Computed values

Calculations on ZnY₂GeO₆ [#148] with PBEsol+SOC yield a computed smallest direct gap of 3.776 eV.

Calculations on V₂SiMoC₄ [#156] (-1.5% (0001) biaxial strain) with r²SCAN (remark: without LO-TO splitting) yield a maximum zone-center phonon frequency (no LO-TO splitting) of 774 cm⁻¹.

Calculations on AgInSn2 [Pmm2] with HSE06 (remark: doubtful: it relaxed to a cell whose proportions differ from the given one's by over 8%) yield a DOS near EF (about ±0.2 eV) of 0.360 states/eV per atom and a ⟨vF⟩ of 9.500 10⁵ m/s.

Calculations on InAlSe₃ [#12] (under 1.5 GPa) with vdW-DF-cx yield a mean atomic volume of 25.5 Å³/atom.

With PBEsol, we obtain for Rb₂Li₂TeSe [#74] (uniaxial ε_[001] = +2%, ε⊥ = 0) an εs of 9.2.

Calculations on HfAg₂ [#191] (fixed HfCu₂ cell) with PBEsol yield a computed electronic band gap of 0.00 eV.

With BEEF-vdW, we obtain for Au₃In [#123] a DOS near EF (about ±0.2 eV) of 0.376 states/eV per atom and a ⟨vF⟩ of 10.17 10⁵ m/s.

With PBEsol, we obtain for Ta₂W₃IrAl₂ [#99] a K0 of 238 GPa.

With LDA, we obtain for AgIn₂NiBiSb [#5] a DOS near EF (about ±0.4 eV) of 0.477 states/eV per atom.

With r²SCAN, we obtain for Cd₃Al₃Sb₃S₂O [#8] a mass density of 4.676 g/cm^3, an average nearest-neighbor distance ⟨dNN⟩ of 2.299 Å, a unit cell dimension a of 7.297 Å, a b-axis length of 12.67 Å, a cell parameter along the c axis of 7.054 Å and a lattice angle β of the conventional cell of 109.9 deg.

Calculations on Al₂CO [#115] (+1% (001) biaxial strain) with PBEsol yield a computed smallest direct gap of 1.350 eV.

With PBEsol, we obtain for K₃NbSe₄ [#217] a frequency of the lowest Γ-point optical mode (negative values denote imaginary frequencies) of 57.11 cm⁻¹, a direction-averaged optical dielectric constant of 4.789, a static refractive index n(0) averaged over directions of 2.188 and an optical anisotropy Δn (ne − no) of 0.000.

With HSE12s+SOC, we obtain for Zr3HfCN3 [Amm2] (on the lattice of Zr3NbCN3) (remark: doubtful: the k-mesh, or the interpolation on it, may be too coarse) a DOS near EF (about ±0.2 eV) of 0.243 states/eV per atom.

Calculations on trigonal Se (-1% (101̄0) biaxial strain) with Hartree-Fock yield a computed smallest direct gap of 7.955 eV. In the lab, unstrained Se (P3221) shows a smallest direct gap of 1.95 eV (at an unstated temperature).

With HSE06, we obtain for BaSrCd4Ag2Zn2 [Amm2] a DOS near EF (about ±0.4 eV) of 0.501 states/eV per atom, a polycrystalline shear modulus in the Voigt-Reuss-Hill approximation of 14.03 GPa, a polycrystalline Young's modulus (Hill) of 37.73 GPa, an ω_max(Γ) of the simulation cell of 163.8 cm⁻¹, a ΔH_mix relative to BaCd₂AgZn (I4mm) and SrCd₂AgZn (I4mm) of 0.683 meV atom⁻¹ and a ν (Hill average) of 0.344.

With HSE06, we obtain for Nb₂MoCu [#123] a DOS near EF (about ±0.2 eV) of 0.694 states/eV per atom and a ⟨vF⟩ of 4.121 10⁵ m/s.

With r²SCAN, we obtain for GaAl₂N₃ [#119] (uniaxial ε_[001] = -4.5%, ε⊥ = 0) a computed smallest direct gap of 4.168 eV. Measurements on GaAl2N3 (alloy, P63mc) find a band gap of 4.87 eV (film, optical transmittance and reflectance).

With HSE06, we obtain for Zr₄PtZn [#65] an elastic Debye temperature θD of 286.9 K.

Calculations on AgBiO2 [R-3m] with HSE06 yield a computed electronic band gap of 1.87 eV.

Calculations on RbBe2F5 [C2] (+4.5% shear strain between [001] and [010]) with r²SCAN (remark: without LO-TO splitting) yield a maximum zone-center phonon frequency (no LO-TO splitting) of 971 cm⁻¹.

With PBEsol, we obtain for ferroelectric NaNO₂ a maximum distance from O to its first-shell neighbors of 1.267 Å.

With vdW-DF2, we obtain for GaAlB₂P₄ [#38] (-1% (001) biaxial strain) a frequency of the lowest Γ-point optical mode (negative values denote imaginary frequencies) of 112.1 cm⁻¹.

With PET-MAD-S 1.6 (machine-learned potential), we obtain for Au₃TaSe₂Te₂ [#35] a mean atomic volume of 28.7 Å³/atom.

Calculations on wurtzite GaP [P63mc] (+0.75% biaxial strain in the (10-10) plane) with LDA yield a mean atomic volume of 19.9 Å³/atom. When unstrained GaP (F-43m) is measured, the volume is 20.24 Å³/atom (diffraction).